HfZrGe2O8 (space group I-4), ε_[110] = +0.5%, uniaxial | HSE06@PBE | theoretical band gap: 5.9 eV
VNbCN (space group R3m), biaxially strained by -1.6% in the (0001) plane | WC | theoretical band gap: 0.0 eV
Zr4VCr2N7 (space group C2/m), on the lattice of Nb4VCr2N7 | DFT-PBEsol | theoretical band gap: 0.0 eV
3C-GaP, -3% (001) biaxial strain, out-of-plane dimension fixed | revPBE | theoretical band gap: 1.5 eV [measured: unstrained GaP (F-43m): band gap = 2.26 eV (300 K)]